Formula & Symmetry & Case & Functional & Remark & Result & experiment \\
\hline
TaCo4Al3 & I4/mmm & Zn substituting for Al (site 2 of 2), 1 in 12 & r2SCAN+rVV10 & doubtful & degree of spin polarisation around E$_F$ 32.06 %; total spin moment m$_s$ of the cell 9.152 μ_B & - \\
U-Pt-Ga compound UPtGa$_5$ & P4/mmm & - & MS-B86bl & not the ground state; doubtful & degree of spin polarisation around E$_F$ 42.39 %; largest atomic spin magnetic moment 0.894 μ_B & ordered moment 0.24 μB (for U, neutron diffraction) \\
Ti-Au-Zn compound TiAu$_3$Zn$_2$ & P4/mmm & (110) surface plane, 8.6 Å thick film & WC & doubtful & degree of spin polarisation around E$_F$ 8.20 % & - \\
Rh-Co-Al compound RhCo$_5$Al$_6$ & P4/mmm & Sn substituting for Al (Sn$_{Al}$) (site 1 of 3), site fraction 1/24 & r²SCAN & doubtful & degree of spin polarisation around E$_F$ 12.33 %; total spin moment m$_s$ of the cell 1.097 μ_B; largest atomic spin magnetic moment 0.707 μ_B & - \\
FeRh4Si2 & R-3m & (10-11) surface, 3.5 Å film & HSE & doubtful & degree of spin polarisation around E$_F$ -9.68 % & - \\
VSnSSe3 & Pm & sheet, 2 layers & DFT-LDA & doubtful & degree of spin polarisation around E$_F$ 51.79 % & - \\
PtNiF$_2$ (platinum nickel fluoride) & R-3m & (11-20) surface plane, 4.2 Å thick film & HSE & doubtful & degree of spin polarisation around E$_F$ -62.27 % & - \\
Ni-Cu compound NiCu$_3$ & P4/mmm & (110) surface plane, 3.5 Å thick film & r2SCAN+rVV10 & - & degree of spin polarisation around E$_F$ -59.73 %; largest atomic spin magnetic moment 0.721 μ_B & - \\
Hf$_2$CoN$_2$ (hafnium cobalt nitride) & I4/mmm & (001) surface plane, 5.8 Å thick film & rMS-RPBEl & doubtful & degree of spin polarisation around E$_F$ 87.71 % & - \\
Heusler InAg$_2$Dy(110) & - & d$_{slab}$ = 4.9 Å & TASK & - & degree of spin polarisation around E$_F$ -58.19 %; largest atomic spin magnetic moment 4.544 μ_B & - \\
LaCr$_2$Si$_2$C & P4/mmm & neutral interstitial O (O$_{i}$), periodic cell with 24 atoms & r²SCAN & - & degree of spin polarisation around E$_F$ -6.55 %; total spin moment m$_s$ of the cell 11.01 μ_B & - \\
VWTa$_{2}$S$_{8}$ & #25 & - & r2SCAN+D3(BJ)-ATM & doubtful & degree of spin polarisation around E$_F$ -20.53 % & - \\
Pt-Cu compound Pt$_7$Cu & Fm-3m & Fe substituting for Cu (Fe$_{Cu}$), site fraction 1/4 & r²SCAN & - & degree of spin polarisation around E$_F$ -5.88 %; largest atomic spin magnetic moment 3.664 μ_B & - \\
Co-Pt-Cu compound CoPtCu$_2$ & P4mm & (110) surface plane, 3.8 Å thick film & r²SCAN & doubtful & degree of spin polarisation around E$_F$ -45.93 % & - \\
Sc-Ir-Co-In compound ScIrCoIn & F-43m & Hf substituting for Sc (Hf$_{Sc}$), site fraction 1/8 & HSE & doubtful & degree of spin polarisation around E$_F$ -12.93 %; total spin moment m$_s$ of the cell 6.885 μ_B; largest atomic spin magnetic moment 1.696 μ_B & - \\
orthorhombic calcium ferrate(IV) & - & neutral interstitial H (H$_{i}$), periodic cell with 40 atoms & HSE & - & degree of spin polarisation around E$_F$ 100 %; total spin moment m$_s$ of the cell 33 μ_B; largest atomic spin magnetic moment 3.806 μ_B & - \\
U-Ir-Ga compound UIrGa$_5$ & P4/mmm & neutral Ir monovacancy (V$_{Ir}$), periodic cell with 28 atoms & r²SCAN & - & degree of spin polarisation around E$_F$ 15.10 %; largest atomic spin magnetic moment 2.199 μ_B & - \\
Ru-Ni-Cu compound RuNi$_2$Cu & R3m & (11-20) surface plane, 3.8 Å thick film & r²SCAN & - & degree of spin polarisation around E$_F$ -33.81 %; largest atomic spin magnetic moment 1.512 μ_B & - \\
Sc-Ag-Cu compound Sc$_4$AgCu & P4/mmm & Cd substituting for Cu (Cd$_{Cu}$), site fraction 1/4 & r²SCAN & - & degree of spin polarisation around E$_F$ 18.55 %; largest atomic spin magnetic moment 0.606 μ_B & - \\
MoBiO4 & Pnc2 & - & r²SCAN & - & degree of spin polarisation around E$_F$ 92.29 %; largest atomic spin magnetic moment 0.549 μ_B & - \\
IrCoGe$_2$ (iridium cobalt germanide) & Fm-3m & (110) surface plane, 8.5 Å thick film & r²SCAN & doubtful & degree of spin polarisation around E$_F$ 1.18 % & - \\
Mn-Ir-Co-Al compound MnIrCoAl & F-43m & (110) surface plane, 4.1 Å thick film & HSE & doubtful & degree of spin polarisation around E$_F$ 14.06 % & - \\
Fe-Zn compound FeZn$_2$ & Cmcm & (001) surface plane, 10.5 Å thick film & WC & doubtful & degree of spin polarisation around E$_F$ -37.89 % & - \\
Cu3Nb2O8 & P-1 & Ge substituting for Nb, 1 in 4 & GGA-PBEsol & not the ground state & degree of spin polarisation around E$_F$ 4.40 %; largest atomic spin magnetic moment 0.526 μ_B & - \\
Ta-Nb-Mo-Co compound TaNb$_2$MoCo$_8$ & P-4m2 & vanadium substituting for Nb, site fraction 1/4 & r²SCAN & - & degree of spin polarisation around E$_F$ -12.14 %; largest atomic spin magnetic moment 1.686 μ_B & - \\
CmPd3 & Pm-3m & neutral Cm vacancy, 32-atom cell & GGA-PBEsol & - & degree of spin polarisation around E$_F$ 1.27 %; total spin moment m$_s$ of the cell 7.064 μ_B; largest atomic spin magnetic moment 6.612 μ_B & - \\
(110) Cu$_3$GeO$_4$ surface & Pmn2$_1$ & 8.3 Å thick film & GGA-PBEsol & - & degree of spin polarisation around E$_F$ -15.95 %; largest atomic spin magnetic moment 0.331 μ_B & - \\
Co-Pd compound CoPd$_8$ & I4/mmm & neutral interstitial B (B$_{i}$), periodic cell with 27 atoms & r2SCAN+rVV10 & doubtful & degree of spin polarisation around E$_F$ -27.10 %; total spin moment m$_s$ of the cell 11.72 μ_B & - \\
Fe-Co-Pt compound Fe$_2$Co$_3$Pt$_3$ & Pmmm & - & r²SCAN & - & degree of spin polarisation around E$_F$ -58.03 %; largest atomic spin magnetic moment 3.297 μ_B & - \\
Rh-Pt compound Rh$_2$Pt$_7$ & P-31m & Co substituting for Pt (Co$_{Pt}$) (next to 6 Pt and 6 Rh), site fraction 1/21 & r²SCAN & - & degree of spin polarisation around E$_F$ -4.76 %; largest atomic spin magnetic moment 2.343 μ_B & - \\
CrRh3 & Pm-3m & (111) surface, 4.3 Å film & GGA-PBEsol & - & degree of spin polarisation around E$_F$ 36.74 %; largest atomic spin magnetic moment 2.029 μ_B & - \\
Ba2EuNbO6 & I4/m & Ta substituting for Nb, 1 in 4 & MS-PBEl & - & degree of spin polarisation around E$_F$ 99.99 %; total spin moment m$_s$ of the cell 24 μ_B; largest atomic spin magnetic moment 5.996 μ_B & - \\